DFT results

Crystal	Space group	Case	Theory	Result	experimental value
211 MAX phase Ta2AlC	-	-	LAK	density of states within about 0.2 eV of the Fermi level 0.299 states/eV per atom	-
Ge3 Y1	Cmcm	under biaxial strain of +0.8% in the (010) plane	DFT (PBEsol)	density of states within about 0.2 eV of the Fermi level 0.323 states/eV per atom; energy relative to the unstrained cell 1.363 meV/atom; mean in-plane stress, positive in tension 1.322 GPa	-
Heusler MnCo2Sn	-	(001)-plane biaxial strain: +3%, cell clamped out of plane	DFT (PBEsol)	density of states within about 0.2 eV of the Fermi level 0.386 states/eV per atom; mean Fermi velocity 4.829 10⁵ m/s; spin polarisation near the Fermi level 66.37 %; largest spin moment on one atom 3.242 μB; energy relative to the unstrained cell 27.72 meV/atom; mean in-plane stress, positive in tension 10.72 GPa	unstrained MnCo2Sn (L2_1, Fm-3m): ordered moment = 3.6 μB (for Mn)
Ti2ZnAl	P4/mmm	-	hybrid DFT (HSE06)	density of states within about 0.2 eV of the Fermi level 0.608 states/eV per atom; mean Fermi velocity 4.364 10⁵ m/s; shear modulus (Hill average) 61.54 GPa; Young's modulus (Hill average) 157.1 GPa; elastic constant C11 167.7 GPa; elastic constant C12 96.89 GPa	-
N3 Nb1 Si1 Zr1	P3m1	-	vdW-DF3-opt1	density of states within about 0.2 eV of the Fermi level 0.288 states/eV per atom	-
WTaGe2Si2	Cm	-	WC	density of states within about 0.2 eV of the Fermi level 0.247 states/eV per atom	-
Ge1 Ni1 Pd1	P4/nmm	-	DFT (r2SCAN)	density of states within about 0.2 eV of the Fermi level 0.161 states/eV per atom; Drude plasma energy (mean over directions) 3.405 eV; Drude plasma energy (in the basal plane) 3.470 eV; Drude plasma energy (along c) 3.271 eV; resistivity times mean free path, ρλ (mean over directions) 27.48 10⁻¹⁶ Ω m²; resistivity times mean free path, ρλ (in the basal plane) 25.75 10⁻¹⁶ Ω m²	-
N1 Zr1	P-62m	lattice parameters set to ZrO values	DFT (PBEsol)	density of states within about 0.2 eV of the Fermi level 0.590 states/eV per atom; Drude plasma energy (mean over directions) 3.369 eV; Drude plasma energy (in the basal plane) 2.757 eV; Drude plasma energy (along c) 4.341 eV; resistivity times mean free path, ρλ (mean over directions) 13.36 10⁻¹⁶ Ω m²; resistivity times mean free path, ρλ (in the basal plane) 18.75 10⁻¹⁶ Ω m²	N1 Zr1 (Fm-3m): plasma energy = 7.66 eV (film, 295 K, Drude-Lorentz fit to published optical spectra), plasma energy = 7.35 eV (film, 295 K, Drude-Lorentz fit to published optical spectra), plasma energy = 8.07 eV (film, 295 K, Drude-Lorentz fit to published optical spectra)
Cu2 Hf1 P2	P-3m1	-	DFT (PBEsol)	density of states within about 0.2 eV of the Fermi level 0.130 states/eV per atom	-
Ag1 Al6 Cu1	Cmmm	-	WC	density of states within about 0.2 eV of the Fermi level 0.300 states/eV per atom	-
As1 Sc4 Se3	Cmmm	under biaxial strain of +3% in the (001) plane	DFT (LDA)	density of states within about 0.2 eV of the Fermi level 0.464 states/eV per atom; energy relative to the unstrained cell 17.39 meV/atom; mean in-plane stress, positive in tension 4.726 GPa	-
Cu1 Ni2 Sr2	Immm	-	BEEF-vdW	density of states within about 0.2 eV of the Fermi level 0.479 states/eV per atom	-
Mo1 Pd1 V2	P4/nmm	lattice parameters set to V2MoAu values	DFT (LDA)	density of states within about 0.2 eV of the Fermi level 0.795 states/eV per atom	-
Cu1 Hf1 Nb1	P4/nmm	lattice parameters set to HfMoCu values	HSE12	density of states within about 0.2 eV of the Fermi level 0.571 states/eV per atom	-
RuAg	P3m1	-	hybrid DFT (HSE06)	density of states within about 0.2 eV of the Fermi level 0.558 states/eV per atom; spin polarisation near the Fermi level -12.84 %; largest spin moment on one atom 1.664 μB	-
Au1 In1 Ni2 Sn2	P-4m2	-	hybrid DFT (HSE06)	density of states within about 0.2 eV of the Fermi level 0.389 states/eV per atom; shear modulus (Hill average) 31.29 GPa; Young's modulus (Hill average) 85.46 GPa; elastic constant C11 155.6 GPa; elastic constant C12 81.46 GPa; elastic constant C13 78.97 GPa	-